Compound & Symmetry & Case & Functional & Remark & Formation energy [eV per atom] & experiment \\
\hline
GeO3Ti & R-3 & atomically thin sheet, 1 layer & MS2 & doubtful: it includes the strain energy of another functional's geometry & -2.41 & - \\
BiSbSnTe4 & R3m & atomically thin sheet, 1 layer & LDA & doubtful: it includes the strain energy of another functional's geometry & -0.13 & - \\
NbSi6W2 & C2/m & - & PBE & - & -0.39 & - \\
Al6AsP2Sb3 & P31m & - & PBEsol & - & -0.25 & - \\
CdSe3Te2Zn4 & R3m & - & PET-OMAD-S+D3(BJ) (machine-learned potential) & - & -0.43 & - \\
Al2CuMg & Cmcm & - & PBE+D3 & - & -0.17 & formation enthalpy -63.3 kJ/mol \\
ScInN2 & C2/m & - & RPBE & doubtful: it includes the strain energy of another functional's geometry & -0.56 & - \\
TaW6 & Fmmm & - & r²SCAN & - & -0.03 & - \\